Computed values

With PBE+D3(BJ), we obtain for a neutral vacancy on the C sublattice (V_C) (site 1 of 3) in trigonal GeSi8C3 [P3m1] (36 atoms/cell) a density of states within about 0.4 eV of the Fermi level of 0.203 states/eV per atom.
With MACE-MPA-0 (machine-learned potential), we obtain for monoclinic SnGeSb2Te3Se2 [Cm] a formation energy of -0.18 eV per atom.
With GGA-PBE, we obtain for cubic Zr8CN7 [Fm-3m] a calculated band gap of 0.00 eV.
Calculations on a sheet of Bi2Te3 [R-3m] (3 layers) with HSE yield a calculated band gap of 0.76 eV. Experiment gives Bi2Te3 (rhombohedral tetradymite, R-3m) a band gap of 0.14 eV (film, 10 layers, 300 K, ARPES).
Calculations on monoclinic ordered Sn0.5GeSi1.5N4 [C2] with GGA-PBEsol yield a lattice constant a of 9.480 Å, a lattice constant b of 6.800 Å and a lattice constant c of 6.641 Å.
With GGA-PBEsol, we obtain for Sn substituting for Ga in LiGaTe2 [R3m] (1 in 7) a substitution energy of 0.60 eV.
With GGA-PBE, we obtain for a Ga-on-Al substitution (Ga_Al) in hexagonal Zr2AlN [P6_3/mmc] (1 out of 8) a substitution energy of -0.20 eV.
With GGA-PBEsol, we obtain for a neutral vacancy on the O sublattice (V_O) (next to 4 Mg and 2 Zn) in orthorhombic ordered Mg0.75Zn0.25O [Cmmm] (in-plane biaxial strain of -1%, (001) orientation (pseudocubic {110}), 32-atom simulation cell, elemental phases as reference) a formation energy of 5.65 eV.
Calculations on rhombohedral NiPt(11-20) [R-3m] (slab thickness = 8.0 Å) with GGA-PBE yield a calculated band gap of 0.00 eV. In the lab, bulk Pt0.5Ni0.5 (alloy, disordered fcc, Fm-3m) shows a band gap of 0 eV (a metal, no gap).
Calculations on a 2D sheet of ordered TaSe1.5S0.5 with GGA-PBE yield a calculated band gap of 0.00 eV.
Calculations on a 2D sheet of trigonal ZrPCl [P3m1] (3-layer stack) with PBE+D3(BJ) yield a mean distance to the nearest neighbour of 2.578 Å, a height between the outermost atoms of 15.00 Å and a mean spacing of the layers of 5.966 Å.
Calculations on monoclinic BaPbSn2S4 [C2/m] with GGA-PBEsol yield a calculated band gap of 0.70 eV.